Relaxed structures from a DFT study of HfS2 (P-3m1) with As on 5.56% of the S sites (1.7×10²¹ cm⁻³); bulk layered crystal, periodic array of neutral dopants, at the undoped r2SCAN+rVV10 lattice

They can include metastable forms, forms that only their symmetry keeps from distorting, and reference structures, such as a clean host or a free molecule. Many lattices were held, and may come from another functional.

A doped cell (Hf9AsS17), relaxed in r2SCAN+rVV10 on the undoped crystal's lattice:
{"group": "R3m", "cell": {"a": 10.891, "c": 17.64}, "sites": [["As", "3a", 0, 0, 0.0183], ["Hf", "9b", 0.2217, 0.4433, 0.7773], ["Hf", "9b", 0.2218, 0.1109, 0.4446], ["Hf", "9b", 0.2219, 0.4439, 0.4442], ["S", "3a", 0, 0, 0.3631], ["S", "3a", 0, 0, 0.6967], ["S", "9b", 0.1105, 0.2209, 0.8597], ["S", "9b", 0.1108, 0.2216, 0.1916], ["S", "9b", 0.111, 0.2221, 0.5261], ["S", "18c", 0.0006, 0.3351, 0.0298]]}
